Simulation summary

Task: estimate the DFT-r2SCAN result for Ga4N2PAs in I-42m, No. 121.
Answer: cell length a 5.049 angstrom, c 10.03 angstrom, theoretical density 5.362 g cm⁻³, average nearest-neighbour interatomic distance 2.123 angstrom, minimum first-shell distance around N 2.057 angstrom and distance from nitrogen to the furthest atom in its first coordination sphere 2.057 angstrom

Q: What does DFT-PBEsol give for TaNb2N3 in P-6m2, No. 187?
A: The cell length a is 2.931 angstrom, the c is 8.587 angstrom, the theoretical density is 10.62 g cm⁻³ and the average nearest-neighbour interatomic distance is 2.214 angstrom.

Task: estimate the DFT-PBE result for a two-dimensional crystal of ordered Sb2Se1.5Te1.5 (uniaxially strained by +0.75% along a shortest lattice vector).
Answer: cell length a 4.225 angstrom, lattice parameter b 7.245 angstrom, average nearest-neighbour interatomic distance 2.913 angstrom, out-of-plane distance between the outermost atoms 7.260 angstrom, minimum first-shell distance around Sb 2.806 angstrom and distance from antimony to the furthest atom in its first coordination sphere 3.159 angstrom

Task: estimate the PBE+D3(BJ) result for Ga8Se7S in P3m1 (at 0.5 GPa).
Answer: cell length a 3.749 angstrom, c 31.28 angstrom, theoretical density 4.985 g cm⁻³, average nearest-neighbour interatomic distance 2.450 angstrom, minimum first-shell distance around Ga 2.395 angstrom and distance from gallium to the furthest atom in its first coordination sphere 2.473 angstrom

Task: estimate the DFT-PBEsol result for PbSi5 in C2/m, No. 12 ((010) in-plane biaxial strain of +1%).
Answer: cell length a 17.72 angstrom, lattice parameter b 3.966 angstrom, c 8.082 angstrom, theoretical density 4.176 g cm⁻³, average nearest-neighbour interatomic distance 2.401 angstrom and minimum first-shell distance around Pb 2.615 angstrom

Q: What does DFT-PBEsol give for Ga3AlN4 in Pm (+1.2% uniaxial strain along [010])?
A: The cell length a is 5.131 angstrom, the lattice parameter b is 3.202 angstrom, the c is 5.455 angstrom, the theoretical density is 5.413 g cm⁻³, the average nearest-neighbour interatomic distance is 1.921 angstrom and the minimum first-shell distance around N is 1.896 angstrom.

Q: What does PBE+U give for NaLiCoO2 in P21/c, No. 14?
A: The cell length a is 7.390 angstrom, the lattice parameter b is 5.693 angstrom, the c is 5.507 angstrom and the interaxial angle β in the conventional cell is 90.70 °.

Task: estimate the DFT-PBEsol result for ordered CsPbCl1.5Br1.5 in Pmmm, No. 47 (+1.6% [010] uniaxial strain).
Answer: cell length a 5.579 angstrom, lattice parameter b 5.989 angstrom, c 11.49 angstrom, theoretical density 4.439 g cm⁻³, average nearest-neighbour interatomic distance 3.089 angstrom and minimum first-shell distance around Cl 2.786 angstrom

Q: What does DFT-PBE give for ordered PbS0.75Se0.25 in R-3m, No. 166 (-0.8% [0001] uniaxial strain)?
A: The cell length a is 4.296 angstrom, the c is 41.65 angstrom, the theoretical density is 7.511 g cm⁻³, the average nearest-neighbour interatomic distance is 3.017 angstrom, the minimum first-shell distance around S is 3.007 angstrom and the distance from sulfur to the furthest atom in its first coordination sphere is 3.010 angstrom.

Task: estimate the DFT-PBE result for MgZnO2 in P-4m2.
Answer: cell length a 3.284 angstrom, c 4.550 angstrom, theoretical density 4.117 g cm⁻³, average nearest-neighbour interatomic distance 1.991 angstrom, minimum first-shell distance around Zn 2.011 angstrom and distance from zinc to the furthest atom in its first coordination sphere 2.011 angstrom

Q: What does DFT-PBEsol give for LaAl3C3 in P63/mmc, No. 194?
A: The cell length a is 3.472 angstrom, the c is 17.83 angstrom, the theoretical density is 4.564 g cm⁻³, the average nearest-neighbour interatomic distance is 2.132 angstrom, the minimum first-shell distance around C is 2.001 angstrom and the distance from carbon to the furthest atom in its first coordination sphere is 2.115 angstrom.

Task: estimate the DFT-PBE result for CoRh2O4 (cobalt rhodite) in Fd-3m, No. 227 (under 6 GPa pressure).
Answer: cell length a 8.469 angstrom, theoretical density 7.188 g cm⁻³, average nearest-neighbour interatomic distance 1.980 angstrom, minimum first-shell distance around Co 1.951 angstrom, distance from cobalt to the furthest atom in its first coordination sphere 1.951 angstrom and relative volume change -3.017 %
As measured, CoRh2O4 (Fd-3m) at ambient pressure has a = 8.495 Å (powder, diffraction).